First-principles data

* B2 MgY, +2.4% [110] uniaxial strain, lateral dimensions fixed: MEAM (force field) E_strained − E_unstrained 3.617 meV/atom, σ_uniaxial (tensile > 0) 1.776 GPa
* ZrWN in P3m1, No. 156, using the ZrWC cell parameters: DFT (r2SCAN) electronic density of states near the Fermi level (within about 0.2 eV) 0.397 states/eV per atom, Fermi velocity averaged over the Fermi surface 5.716 10⁵ m/s, ħω_p (directional average) 5.125 eV, in-plane Drude plasma frequency 4.801 eV, intraband plasma frequency ωp (E ∥ c) 5.719 eV, directionally averaged resistivity–mean free path product 11.57 10⁻¹⁶ Ω m²
* GaBP2 in P3m1, No. 156: PET-OMAD-S (machine-learned potential) V/N 15.5 A^3/atom
* L12 LaPd3 in Pm-3m, No. 221: rev-vdW-DF2 minimum optical phonon frequency ω_min at the Γ point (imaginary modes negative) 96.50 cm-1
* V2AlC MAX phase in P63/mmc, No. 194: DFT (PBEsol) resistivity ρ at 300 K 16.6 μΩ·cm [experiment: resistivity = 26 μΩ cm (295 K)]
* α-NaFeO2-type KBiS2: DFT (PBEsol) minimum optical phonon frequency ω_min at the Γ point (imaginary modes negative) 73.19 cm-1, directionally averaged lattice thermal conductivity κL at room temperature 2.095 W/(m·K), phonon thermal conductivity perpendicular to the c-axis at room temperature 2.450 W/(m·K), average κL at room temperature (isotopically pure) 2.099 W/(m·K)
* zinc-blende AlAs, under uniaxial strain of -3% in the [111] direction: DFT-LDA V/N 21.9 A^3/atom [experiment: unstrained AlAs (F-43m): volume = 22.67 Å³/atom (diffraction)]
* rock-salt PbSe in Fm-3m, -2% uniaxial strain along [001]: GW (G0W0 from PBE) theoretical direct gap Eg,dir 0.523 eV [experiment: unstrained PbSe (rocksalt, Fm-3m): smallest direct gap = 0.29 eV (300 K)]